Calculated properties

According to rSCAN, a sheet of GeSb2Te4 (uniaxially strained in-plane by -1%, normal to a shortest lattice vector) (remark: doubtful) has an electron affinity of 4.20 eV.

At the rVV10 level, AlBN2 [Amm2] (pressure: 1.5 GPa) shows a longest distance from N to its first shell of neighbours of 1.711 Å and a change in volume of -4.101 %.

According to PET-OMat-S (machine-learned potential), Hg2SSe [P3m1] has an elastic constant C44 of 12.98 GPa, a Poisson's ratio (Hill average) of 0.352, a longitudinal speed of sound in a polycrystal of 2.956 km/s, a transverse speed of sound in a polycrystal of 1.414 km/s and an elastic Debye temperature of 154.3 K.

At the PBE level, Co3TiHfGeSi3 [Pm] ([010]–[001] shear strain: +2.25%) shows a mean distance to the nearest neighbour of 2.390 Å, a shortest distance from Hf to its first shell of neighbours of 2.652 Å and a longest distance from Hf to its first shell of neighbours of 3.188 Å.

According to r2SCAN+D4, CsCl-type LiAg [Pm-3m] (+2% uniaxial strain along [110], other dimensions held) has a density of states within about 0.2 eV of the Fermi level of 0.275 states/eV per atom, an energy relative to the unstrained cell of 1.502 meV/atom and a uniaxial stress, positive in tension of 1.569 GPa.

According to PBE, AlGaInAs3 [Cm] has a mean electron mass of 0.03 m_e.

According to PBEsol, Al2Ru [I4/mmm] (pressure: 20 GPa) has a change in volume of -8.748 %.

According to PBEsol, Bi3AsSe2S [Cm] (at 8 GPa) has a calculated band gap of 0.00 eV.

According to r2SCAN+SOC, ZnHg2Te3 [C2] (+1% [100] uniaxial strain) (remark: doubtful) has a hole mass (harmonic mean over directions) of 0.495 m_e.

According to PET-OMAD-S (machine-learned potential), AlTlO2 [Fd-3m] has a volume of 16.0 Å³/atom. As measured, AlTlO2 (R-3m) has a volume of 14.90 Å³/atom (diffraction).

According to PBE, zinc-blende CdSe has a calculated smallest direct gap of 0.484 eV. When it is measured, the band gap is 1.7 eV (sphalerite, 300 K, direct).

At the WC level, TaWS2Se2 [P3m1] (+3% biaxial strain in the (0001) plane) shows a calculated band gap of 0.00 eV.

At the r²SCAN level, SrGaAl2Si [P-3m1] shows an energy of formation of -0.29 eV/atom.

At the PBEsol level, Ti4AlN3 [P63/mmc] (-2% biaxial strain in the (0001) plane) shows a lowest optical phonon at the zone centre (negative if imaginary) of 69.95 cm⁻¹.

At the HSE06 level, Mg2MnZnO4 [P4mm] (remark: not the ground state) shows a largest spin moment on one atom of 4.197 μB.

At the PBEsol level, CSiO4 [P321] shows a mean electron mass of 0.64 m_e.

According to LDA, Mo2S3Se [P3m1] (+2.4% [1-100] uniaxial strain) has a volume of 17.8 Å³/atom.

According to HSE06, Li3N [P6/mmm] (+1% equibiaxial strain in (0001)) has a calculated smallest direct gap of 2.163 eV.

At the PBEsol level, rutile HfO2 [P42/mnm] (+1% uniaxial strain along [110]) shows a static permittivity of 26.8. As measured, unstrained HfO2 (phase not stated) has a static permittivity of 25 (298 K).

According to PET-OMat-S (machine-learned potential), CuGaSSe [P3m1] (+1% biaxial strain in the (11-20) plane) has an energy relative to the unstrained cell of 1.148 meV/atom and a mean in-plane stress, positive in tension of 0.876 GPa.

At the PBE level, rutile TaO2 shows a volume of 11.8 Å³/atom. In experiments on TaO2 (I41/a), the volume is 11.31 Å³/atom (diffraction).

At the PBE level, ScPb2TaO6 [Pmm2] (-3% uniaxial strain along [100]) shows a volume of 14.5 Å³/atom.

According to PBEsol, Zn2Cd4SeS5 [P3m1] has a lowest optical phonon at the zone centre (negative if imaginary) of 23.95 cm⁻¹.

According to PBEsol, CaTi2Pb2 [P4/nmm] has a volume of 25.2 Å³/atom.

According to LDA, Pb5SeTe4 [R-3m] (-1.5% [11-20] uniaxial strain) has a volume of 30.8 Å³/atom.

At the r²SCAN level, FeLiSb [P4/nmm] shows a volume of 17.8 Å³/atom.

According to LDA, Ga8P3As5 [Amm2] has an energy of formation of -0.36 eV/atom.

According to PBEsol, Al2ScGaO6 [R3] has a hole mass (harmonic mean over directions) of 1.639 m_e.

At the PBE level, Be3CdS2Se2 [P3m1] (pressure: 8 GPa) shows a volume of 16.7 Å³/atom.

According to rSCAN, a sheet of SnO (+2.4% biaxial strain in its plane) has an ionization energy of 5.71 eV.

According to PBEsol, Zn2CdMgS4 [P3m1] (+3% uniaxial deformation along [0001], cell otherwise fixed) has a lowest optical phonon at the zone centre (negative if imaginary) of 44.60 cm⁻¹ and a mean electronic relative permittivity of 5.657.

At the RPBE level, TaZr [Cmmm] shows a density of states within about 0.2 eV of the Fermi level of 1.747 states/eV per atom, a mean Fermi velocity of 3.981 10⁵ m/s, a shear modulus (Hill average) of 32.43 GPa, a Young's modulus (Hill average) of 89.96 GPa, a Poisson's ratio (Hill average) of 0.387 and a longitudinal speed of sound in a polycrystal of 4.006 km/s.